First-principles data

Q: What does MS1 give for NaAu3TiTe4 (P-43m)?
A: The calculated minimum vertical band gap is 1.131 eV.

Q: What does HISS give for Bi2O2Se (I4/mmm) (+3% biaxial strain in the (100) plane, other dimensions held)?
A: The calculated minimum vertical band gap is 2.088 eV, the E_strain is 19.67 meV atom⁻¹ and the mean in-plane stress σ∥ (positive = tensile) is 5.415 GPa.

Task: estimate the GGA-PBEsol result for LiNaKSb (R3m).
Answer: calculated minimum vertical band gap 0.243 eV

Task: estimate the HSE06 hybrid DFT result for HgZn4S5 (I-4m2).
Answer: calculated minimum vertical band gap 2.322 eV, directionally averaged hole effective mass (harmonic mean) 0.434 mₑ, VRH shear modulus G 30.10 GPa, Young's modulus E in the Hill approximation 79.19 GPa, elastic stiffness c11 119.1 GPa and elastic stiffness c12 34.88 GPa

Q: What does SCAN give for Si5C3 (I-42m) (uniaxial strain ε = -1.5% along [001])?
A: The calculated minimum vertical band gap is 0.358 eV.

Task: estimate the HSE06 hybrid DFT result for PdK2Br4 (I4/mmm).
Answer: calculated minimum vertical band gap 2.790 eV
Experiment gives PdK2Br4 (P4/mmm) an optical gap of 1.82 eV (single crystal, 8 K, optical absorption).

Q: What does HSE06 hybrid DFT give for PbB2SiO6 (R-3)?
A: The calculated minimum vertical band gap is 6.073 eV, the directionally averaged hole effective mass (harmonic mean) is 1.343 mₑ, the VRH shear modulus G is 68.36 GPa, the Young's modulus E in the Hill approximation is 177.1 GPa, the elastic stiffness c11 is 354.9 GPa and the elastic stiffness c12 is 90.07 GPa.

Task: estimate the CAM-B3LYP result for MgO (Fm-3m) (-2% uniaxial strain along [001]).
Answer: calculated minimum vertical band gap 10.06 eV
When unstrained MgO (Fm-3m) is measured, the band gap is 7.8 eV (direct).

Q: What does r²SCANh+SOC give for Ga5In3P2As6 (R3m) (2 GPa)?
A: The calculated minimum vertical band gap is 0.843 eV.

Q: What does HSE06 hybrid DFT give for AlIn3P3Sb (Cm)?
A: The calculated minimum vertical band gap is 0.744 eV.

Task: estimate the HSE06 hybrid DFT result for hexagonal BN (sheared by +1.5% between the [0001] and [1-100] axes).
Answer: calculated minimum vertical band gap 6.000 eV
In experiments on BN (hexagonal (layered), P63/mmc), the smallest direct gap is 6.42 eV (film, 300 K, photocurrent excitation spectroscopy).

Q: What does mBJ give for Al4P3As (Amm2)?
A: The calculated minimum vertical band gap is 2.223 eV.

Task: estimate the PBE0 result for In2AlGaS4 (P1).
Answer: calculated minimum vertical band gap 2.385 eV

Task: estimate the HSE06 hybrid DFT result for Cd2MgSe3 (Cc).
Answer: calculated minimum vertical band gap 2.193 eV

Task: estimate the RS-DDH result for HgPtCl6 (C2/m) (+1.5% uniaxial strain along [001]).
Answer: calculated minimum vertical band gap 3.178 eV

Q: What does DD-r²SCANH+SOC give for TiBaAs2O8 (P-3)?
A: The calculated minimum vertical band gap is 6.263 eV.